Calculated properties

Calculations on MnCo₂Ni (No. 123) with DFT-PBEsol yield a density of 9.325 g/cm³, a mean distance to the nearest neighbour of 2.441 Å, a lattice constant a of 3.458 Å, a lattice constant c of 3.446 Å and a mean distance from the Mn site to its 12 nearest neighbours of 2.443 Å.
With MS2, we obtain for Pb2FeTaO6 (Pmm2) (remark: not the ground state) a density of states within about 0.2 eV of the Fermi level of 0.069 states/eV per atom, a spin polarisation near the Fermi level of -45.65 % and a largest spin moment on one atom of 4.032 μB. Measurements on Pb2FeTaO6 (alloy, R3m) find an ordered moment of 3.08 μB (for Fe, 10 K, neutron powder diffraction).
Calculations on IrAg (No. 221) with revTPSS (remark: doubtful: it includes the strain energy of another functional's geometry) yield a formation energy of 0.8 eV/atom.
With PBEsol+DMFT, we obtain for Ru₃Ir₄ (No. 139) (fixed Ni₃Ir₄ cell) a largest lasting moment of a d shell in the paramagnet of 0.106 μB, a largest instantaneous moment of a d shell of 1.554 μB and a mass enhancement of the quasiparticles of 1.090.
With DFT-HSE06, we obtain for y-Y₂Si₂O₇ ((001) biaxial strain, ε∥ = +2%, ε⊥ = 0) a computed band gap of 6.9 eV.
Calculations on WSSe (P-6m2) (+1% biaxial strain in the (0001) plane) with PET-OMat-S+D3(BJ) (machine-learned potential) yield an energy relative to the unstrained cell of 2.840 meV/atom and a mean in-plane stress, positive in tension of 2.398 GPa.
Calculations on ZnCdNbN₃ (No. 8) with DFT-PBEsol yield a computed smallest direct gap of 1.998 eV.
Calculations on Ti₃Co₂Cu (No. 164) with DFT-r2SCAN yield a magnetic moment of 0.1 μB/atom.
With MS0, we obtain for PbZrTi2O7 (P21/m) (on the lattice of PbHf2ZrO7) a computed band gap of 2.9 eV.
Calculations on Sr2CdPBi (Cmc21) with DFT-HSE06 (remark: doubtful: it includes the strain energy of another functional's geometry) yield a formation energy of -0.9 eV/atom.
Calculations on Bi₆Se₄S₂Te₃ (No. 12) with GFN1-xTB (tight binding) yield an energy relative to the Cm order of 0.598 meV/atom.
Calculations on Mg₃HgTeSe₃ (No. 46) with DFT-r2SCAN yield a volume of 29 Å³/atom.
With PET-OMAD-S (machine-learned potential), we obtain for LaNiAl (No. 189) ((0001)-plane biaxial strain: +2.4%) a volume of 19 Å³/atom.
Calculations on Ta₈Cr (No. 139) with DFT-r2SCAN yield a computed band gap of 0.0 eV.
With PET-MAD-S 1.6 (machine-learned potential), we obtain for InGaTe₂ (No. 140) an energy relative to the I222 structure of -48.69 meV/atom.
With DFT-HSE06, we obtain for SrFeAl₂ (No. 63) (remark: not the ground state; doubtful) a volume of 23 Å³/atom.